First-principles data

We ran SevenNet-l3i5 (machine-learned potential) on hexagonal TaPbSe2 (P63/mmc) and found that its volume is 25 Å³ per atom. Measurements on TaPbSe2 (P-6m2) find a volume of 23.96 Å³/atom (diffraction).
When orthorhombic thallium lead trichloride (Pnma) is calculated with PET-MAD-S 1.6 (machine-learned potential), the volume is 30 Å³ per atom.
When Nb3MoAl4 (P-1) is calculated with SevenNet-0 (machine-learned potential), the volume is 17 Å³ per atom.
We ran r2SCAN on cubic V3IrN (Pm-3m) and found that its volume is 12 Å³ per atom.
We ran SevenNet-0 (machine-learned potential) on orthorhombic BaCaSnO4 (Cmc21) and found that its volume is 16 Å³ per atom.
We ran SevenNet-l3i5 (machine-learned potential) on Y2Mo2O7 (Fd-3m) and found that its volume is 13 Å³ per atom. When it is measured, the volume is 12.17 Å³/atom (diffraction).
When cubic Rh7Ag (Fm-3m) is calculated with r2SCAN, the volume is 14 Å³ per atom.
We ran PBEsol on K2TaCl6 (Fm-3m) (+1% biaxial strain in the (110) plane) and found that its volume is 26 Å³ per atom. As measured, unstrained K2TaCl6 (Fm-3m) has a volume of 27.72 Å³/atom (293 K, diffraction).
When monoclinic MgIn2SeSTe2 (Pc) is calculated with HSE06, the volume is 32 Å³ per atom.
We ran rSCAN on cubic RhGe2 (Fm-3m) and found that its volume is 17 Å³ per atom.
We ran SevenNet-l3i5 (machine-learned potential) on rhombohedral La2FeTe (R-3m) and found that its volume is 30 Å³ per atom.
When SrCu2O2 (I41/amd) (-1.5% biaxial strain in the (100) plane) is calculated with r2SCAN, the volume is 14 Å³ per atom.
When orthorhombic CuAgAl2Te4 (Aem2) is calculated with PET-MAD-S 1.6 (machine-learned potential), the volume is 29 Å³ per atom.
We ran PBEsol on triclinic SrMg3PbN4 (P1) (ordered Cm structure with 36% unlike-atom pairs) (remark: doubtful: it relaxed to a cell whose proportions differ from the given one's by over 8%) and found that its volume is 15 Å³ per atom.
We ran r2SCAN on tetragonal Pt2In (I4/mmm) (at a pressure of 15 GPa) and found that its volume is 16 Å³ per atom.
We ran PET-MAD-S 1.6 (machine-learned potential) on Cd3AlGa2Bi3Te3 (Cm) (Cm order with 56% unlike pairs) and found that its volume is 34 Å³ per atom.
When cubic TaFe3 (Pm-3m) is calculated with MACE-MPA-0 (machine-learned potential), the volume is 13 Å³ per atom.
We ran HSE06 on trigonal ScInPbCl6 (P312) and found that its volume is 33 Å³ per atom.
When tetragonal ScCrO4 (I41/amd) (Fddd symmetry before relaxation) is calculated with PBEsol, the volume is 11 Å³ per atom.
We ran PBEsol on hexagonal KLuO2 (P63/mmc) (at a pressure of 5 GPa) and found that its volume is 14 Å³ per atom.
We ran PBEsol on SnGe4Se5 (Immm) and found that its volume is 23 Å³ per atom.
We ran r2SCAN on tetragonal Cd3Zn2Se5 (I-4m2) and found that its volume is 26 Å³ per atom.
When hexagonal zinc carbodiimide (P63/mmc) is calculated with PBEsol, the volume is 11 Å³ per atom. Experiment gives ZnCN2 (I-42d) a volume of 13.16 Å³/atom (293 K, diffraction).
We ran r2SCAN-L on trigonal Hg5ZnSTe5 (P3m1) and found that its volume is 33 Å³ per atom.